First-principles data

tantalum pentoxide (Pmmn) / BLYP / directionally averaged hole effective mass (harmonic mean) 2.250 m_e
hexagonal cadmium telluride / DFT-PBE / crystallographic density D$_{x}$ 5.492 g/cm3 / average distance from each atom to its closest neighbor 2.866 angstrom / cell parameter a 4.676 angstrom / length of lattice vector c 7.665 angstrom / mean distance between the cadmium site and the 4 closest atoms 2.867 angstrom [experimental value: density = 5.9 g/cm³ (wurtzite, 300 K), a = 4.57, c = 7.47 Å]
In$_{5}$GaSb$_{6}$ (Pm), +2.4% strain applied along the [010] axis / PBE+D3(BJ) (remark: doubtful: the gap is so narrow that the bands may be crossed or inverted) / computed electronic band gap 0.05 eV
rock-salt KCl (Fm-3m) / DFT-r2SCAN / computed smallest direct gap 5.818 eV [experimental value: band gap = 8.5 eV (NaCl type)]
zinc selenide (P6$_{4}$22) / HSEsol / computed electronic band gap 1.67 eV [experimental value: ZnSe (cubic, F-43m): band gap = 2.6 eV]
Mn$_{3}$CoCu$_{2}$Al$_{6}$ (P4/mmm) / DFT-PBEsol / average volume per atom 12.5 Å3/atom
LiMg6InO8 (P4/mmm) / r²SCAN+rVV10 / effective mass of electrons 0.41 m_e
Ta$_{2}$WMoSi$_{8}$ (Cmm2), ε$_{biax}$ = -2% in the (100) plane / MACE-MPA-0 (machine-learned potential) / average volume per atom 13.5 Å3/atom
ZB gallium arsenide, ε$_{biax}$ = -0.75% in the (110) plane / GW (G0W0 from PBE) / computed electronic band gap 1.01 eV [experimental value: unstrained GaAs (zincblende, F-43m): band gap = 1.43 eV]
HfZr$_{2}$Nb$_{2}$N$_{5}$ (R3m), P = 8 GPa / DFT-r2SCAN / near-Fermi-level density of states (DOS, window half-width ≈ 0.2 eV) 0.330 states/eV per atom
WReS2Se2 (Pm) / r²SCAN+D3(BJ) / ΔE$_{f}$ -0.55 eV atom⁻¹
PbCdTe$_{2}$ (R$\bar{3}$m), -2.4% strain applied along the [0001] axis / DFT-PBE / near-Fermi-level density of states (DOS, window half-width ≈ 0.2 eV) 0.083 states/eV per atom
K$_{3}$NaW$_{2}$O$_{6}$ (P$\bar{3}$) / MS2 / average volume per atom 20.5 Å3/atom
Co$_{3}$Ni$_{2}$Si$_{10}$ (R$\bar{3}$m), -3% strain applied along the [1$\bar{1}$00] axis / GFN1-xTB (tight binding) / average volume per atom 14.0 Å3/atom
Sr2MgGe2O7 (P-421m) / DFT-PBE / effective mass of electrons 0.40 m_e
HgZn$_{3}$S$_{4}$ (P3m1), ε$_{biax}$ = -1.5% in the (0001) plane / DFT-PBE / average volume per atom 21.3 Å3/atom
BiFe2CoO6 (P21/c) / PBE+U / net magnetic moment μ 0.00 Bohr magnetons per atom
Bi$_{2}$Sb$_{2}$SeTe$_{5}$, two-dimensional crystal, uniaxially strained by +1.5% along a shortest lattice vector / WC / computed smallest direct gap 0.898 eV
Mn$_{3}$Rh$_{6}$Pt$_{3}$B$_{5}$ (P$\bar{6}$2m) / DFT-PBE / net magnetic moment μ 0.79 Bohr magnetons per atom
Mn$_{3}$Fe$_{3}$Ga$_{2}$ (Amm2) / SevenNet-0 (machine-learned potential) / average volume per atom 12.0 Å3/atom
chalcopyrite CuTlSe$_{2}$, -2.25% biaxial (110) strain at constant perpendicular cell length / DFT-PBEsol / strain-induced change in total energy 11.21 meV atom⁻¹ / average in-plane stress (tensile positive) -3.205 GPa
Hf$_{3}$ZrO$_{8}$ (P$\bar{4}$m2), +0.5% strain applied along the [100] axis / DFT-PBE / strain-induced change in total energy 0.162 meV atom⁻¹ / axial stress under uniaxial loading (tensile positive) 1.059 GPa
PbAl$_{2}$TiO$_{6}$ (R32) / SevenNet-0 (machine-learned potential) / ΔE$_{f}$ -2.40 eV atom⁻¹
InGaAlP$_{3}$ (Imm2), ε$_{biax}$ = -2% in the (001) plane / PBE+D3(BJ) / strain-induced change in total energy 6.581 meV atom⁻¹ / average in-plane stress (tensile positive) -2.467 GPa